As measured, MgCuSb (F-43m) has a volume of 19.55 Å³/atom (diffraction). DFT (r2SCAN) predicts that half-Heusler MgCuSb in F-43m has a mean atomic volume of 19.8 Å3/atom.
DFT (r2SCAN) gives Si₂B₃ON₅ in Cm (no spin) a mean atomic volume of 11.8 Å3/atom.